{"compound": "rock-salt ZnO", "space_group": "Fm-3m", "method": "PBE", "volume [Å³ per atom]": 10.2, "observed": "ZnO (P63mc): volume 11.80 Å³/atom (diffraction)"}